DFT results

When BaIr2 in P6/mmm is calculated with r2SCAN, the mean atomic volume is 25.9 Å³/atom.

When ScGaN2 in Pmc21 is calculated with HSE06, the computed bandgap is 3.66 eV.

When layered hexagonal MgMoN$_{2}$ is calculated with HSE06, the mean atomic volume is 9.5 Å³/atom. Experiment gives MgMoN2 (P63/mmc) a volume of 9.68 Å³/atom (298 K, diffraction).

When monoclinic BaMo(AsO$_{4}$)$_{2}$ in No. 12 is calculated with r2SCAN+U, the mean atomic volume is 15.1 Å³/atom.

We ran band alignment (HSE06, as a correction to r2SCAN+rVV10) on the (110) facet of tetragonal CuCdGaS$_{3}$ in No. 81 (against: water) and found that its CBM energy above the H⁺/H₂ level at pH 7 (HSE06) is -0.13 eV, its E(O₂/H₂O) − E$_{V}$ (HSE06, pH 7) is 0.77 eV and its HSE06 limiting driving force for water splitting at pH 7 on the most stable surface is -0.13 eV.

When the (103) surface of YAg2 in I4/mmm is calculated with r2SCAN, the E$_{surf}$ is 1.29 J m⁻².

When Bi16MgNi7O48 in C2/m is calculated with r2SCAN+U, the mean atomic volume is 12.6 Å³/atom.

When YNi3Ge2 in P6/mmm is calculated with r2SCAN, the bulk modulus B$_{0}$ is 147 GPa.

We ran r2SCAN on orthorhombic BiO(NO$_{3}$) (bismuthyl nitrate) in No. 39 and found that its ρ$_{calc}$ is 5.82 g/cm3, its energy above the lowest-energy combination of other phases is 34 meV atom⁻¹ and its cohesive energy (E$_{coh}$) is 3.78 eV atom⁻¹. Experiment gives BiO(NO3) (phase not stated) a density of 4.93 g/cm³ (298 K).

When hexagonal Y$_{10}$Sn$_{3}$Sb$_{3}$ in No. 189 is calculated with r2SCAN+rVV10, the mean atomic volume is 27.8 Å³/atom.

We ran r2SCAN on WBe8Sn3Si4P16 in I-4 and found that its mean atomic volume is 18.1 Å³/atom.

When the (12$\bar{3}$1) facet of hexagonal Ca$_{2}$Co$_{12}$P$_{7}$ in No. 174 is calculated with RPBE, the O adsorption energy (RPBE) is -0.659 eV.

We ran r2SCAN on triclinic Y$_{11}$TcF$_{36}$ in No. 1 and found that its mean atomic volume is 11.5 Å³/atom.

We ran r2SCAN on Ba4Ag3In in Pm and found that its mean atomic volume is 37.4 Å³/atom.

When Sb2(SeO3)3 in P21/c is calculated with HSE06, the E$_{f}$ is -0.89 eV atom⁻¹.

We ran HSE06+D3 on tetragonal ZnInAlTe$_{4}$ in No. 82 and found that its mean atomic volume is 30.6 Å³/atom.